{"formula": "AsAuTe", "sg": "Pca21, No. 29", "case": "freestanding sheet, 2-layer stack", "xc": "HSE06+D3", "calculated bandgap energy [eV]": 0.9}
{"formula": "NiPdSb", "sg": "F-43m, No. 216", "case": "(1 1 0) slab, 8.3 Å thick layer", "xc": "GGA-PBEsol", "calculated bandgap energy [eV]": 0.0}
{"formula": "Ga2HgSe2Te2", "sg": "C2, No. 5", "xc": "GAM", "calculated bandgap energy [eV]": 0.8}
{"formula": "BaPd2Ag4", "sg": "I4/mmm", "xc": "HSE06", "calculated bandgap energy [eV]": 0.0}
{"formula": "orthorhombic antiperovskite Ba3GeO", "xc": "HSE06", "calculated bandgap energy [eV]": 0.7, "lab value": "band gap = 0.58 eV (orthorhombic inverse perovskite, ceramic, 300 K, diffuse reflectance)"}
{"formula": "CaS2Y", "sg": "P63/mmc, No. 194", "case": "(11-20) slab, 5.8 Å thick layer", "xc": "HSE06", "calculated bandgap energy [eV]": 0.0}
{"formula": "Au2InTh", "case": "thin (110)-oriented layer, about 12 Å thick, with palladium in place of the outermost gold", "xc": "HSE06", "calculated bandgap energy [eV]": 0.0}
{"formula": "Co2GaIr", "sg": "F-43m, No. 216", "xc": "PBEsol+DMFT", "calculated bandgap energy [eV]": 0.0}
{"formula": "CuGaZr", "sg": "Pnma, No. 62", "case": "(0 1 0) slab, 6.2 Å thick layer", "xc": "HSE06", "calculated bandgap energy [eV]": 0.0}
{"formula": "CHf3N2Zr", "sg": "R3m, No. 160", "case": "(11-20) slab, 4.8 Å thick layer", "xc": "LDA", "calculated bandgap energy [eV]": 0.0}
{"formula": "S5Sn6", "sg": "C2/m, No. 12", "xc": "HSE06", "calculated bandgap energy [eV]": 0.0}
{"formula": "Ir3Nb", "sg": "P63/mmc, No. 194", "xc": "HSEsol", "calculated bandgap energy [eV]": 0.0}
{"formula": "PdCuSn", "sg": "I4/mmm", "case": "(001) surface, 20.3 Å film", "xc": "HSEsol", "calculated bandgap energy [eV]": 0.0}
{"formula": "Cu3Ag6Pd3Sn4", "sg": "Cm", "xc": "r²SCAN+rVV10", "calculated bandgap energy [eV]": 0.0}
{"formula": "Ga5Zn3", "sg": "R-3m, No. 166", "xc": "HISS", "calculated bandgap energy [eV]": 0.0}
{"formula": "TaNbAs4", "sg": "P1", "xc": "HISS", "calculated bandgap energy [eV]": 0.0}
{"formula": "Al3Fe", "sg": "P42/mnm, No. 136", "xc": "B1WC", "calculated bandgap energy [eV]": 0.9}
{"formula": "MoRu", "sg": "C2, No. 5", "case": "(1 0 0) slab, 14.0 Å thick layer", "xc": "r²SCAN", "calculated bandgap energy [eV]": 0.0, "lab value": "bulk Mo0.5Ru0.5 (alloy): band gap = 0 eV (a metal, no gap)"}
{"formula": "ordered Cu2Cd0.5Hg0.5SnTe4", "sg": "Amm2, No. 38", "xc": "vdW-DF-cx", "calculated bandgap energy [eV]": 0.0}
{"formula": "InLa4Te3", "sg": "I4/mmm, No. 139", "xc": "GGA-PBEsol", "calculated bandgap energy [eV]": 0.0}
{"formula": "ordered AgGaTe0.5Se1.5", "sg": "Fmm2, No. 42", "xc": "HSE06", "calculated bandgap energy [eV]": 0.7}
{"formula": "GeMn8", "sg": "I4/mmm, No. 139", "xc": "HSE06", "calculated bandgap energy [eV]": 0.0}
{"formula": "Bi3Se2TeY6", "sg": "C2/m, No. 12", "case": "(0 1 0) slab, 6.4 Å thick layer", "xc": "r²SCAN", "calculated bandgap energy [eV]": 0.0}
{"formula": "Ta4WC5", "sg": "C2/m", "case": "(100) surface, 9.0 Å film", "xc": "HSE06", "calculated bandgap energy [eV]": 0.0}